We ran r2SCAN+U on NaFeO2 (Pna21) and found that its V/N is 13.6 Å3/atom. In experiments on it, the volume is 13.60 Å³/atom (diffraction).
When In2Cr3O8 (C2/m, #12) is calculated with r2SCAN+rVV10, the V/N is 11.0 Å3/atom.
When Ge5Te6 (R-3m, #166) is calculated with r²SCAN, the V/N is 27.7 Å3/atom.
When CoTiAs2O6 (C2/c, #15) is calculated with r2SCAN+U, the V/N is 13.0 Å3/atom.
When RbAg3Te2 (C2/m, #12) is calculated with r2SCANh, the V/N is 29.1 Å3/atom. In the lab, it shows a volume of 28.47 Å³/atom (diffraction).
We ran r²SCAN on CeCo3Ga2 (P-62m, #189) and found that its V/N is 15.3 Å3/atom.
We ran HSE on α-Fe2O3 (R-3c, #167) and found that its V/N is 10.0 Å3/atom. Experimentally, it has a volume of 10.06 Å³/atom (diffraction).
We ran r²SCAN on LuSc(BO3)2 (R-3, #148) and found that its V/N is 10.6 Å3/atom.
We ran r²SCAN on Y3Hf4N8 (C2/m, #12) and found that its V/N is 13.5 Å3/atom.
We ran r²SCAN on Ca6Pd5 (I4/mmm) and found that its V/N is 23.4 Å3/atom.
We ran r²SCAN on Mn5Co6Ge (P-3m1) and found that its V/N is 11.5 Å3/atom.
When Zn5Al2S8 (I-4m2, #119) is calculated with r²SCAN, the V/N is 20.1 Å3/atom.